C6H3KN2O4 (Cc): theory against experiment

Volume: calculated: r²SCAN+rVV10 11.14 Å³/atom | expt.: 11.72 Å³/atom (293 K, diffraction)